Calculated properties

| Compound | Space group | System | Method | Computed Eg [eV] | experiment |
|---|---|---|---|---|---|
| S3 Se3 V1 W2 | Cm | - | PBEsol+DMFT | 0.00 | - |
| delafossite LaCuO2 | - | +3% biaxial strain in the (11-20) plane, other dimensions held | MS1 | 2.86 | - |
| Pd2 Si2 Ti1 Zr1 | R3m | +0.8% biaxial strain in the (11-20) plane | AM05 | 0.71 | - |
| As1 La2 O8 P1 | I-4 | +2% uniaxial strain along [100] | HSEsol | 6.32 | - |
| Ge4 Se3 Te1 | Pm | -1.6% uniaxial strain along [010] | DD-r²SCANH | 0.98 | - |
| A7 P | - | - | HSE12s | 0.00 | P (black phosphorus (orthorhombic), Cmce): band gap 0.33 eV (4.4 K, scanning tunneling spectroscopy) |
| CaZn5O6 | P3m1 | - | GGA-PBEsol | 0.84 | - |
| Cl1 H1 O1 Sr1 | P63mc | +1.5% biaxial strain in the (11-20) plane | sX-LDA | 5.90 | - |
| Be2 Cd1 Hg1 Se4 | I-42m | - | GGA-PBEsol | 1.03 | - |
| CaGe4O9 | C2 | +1% biaxial strain in the (010) plane, other dimensions held | GGA-PBEsol | 3.03 | - |
| As1 Ca1 Cu4 Sb1 | Cmmm | at 12 GPa | PBEsol+SOC | 0.00 | - |
| CH7P7O4 | Pc | at 1.5 GPa | HSE06+D3(BJ) | 1.87 | - |
| B4 Co2 Mn1 | Immm | spins 90° spiral | GGA-PBEsol | 0.00 | - |
| Co1 Ga1 Ge1 Sc2 | C2/m | - | GGA-PBEsol | 0.00 | - |
| Br2 I1 Rb1 | R-3m | - | LDA | 1.79 | - |
| Se5 Sn2 Te1 Ti1 | P3m1 | - | HSE | 0.00 | - |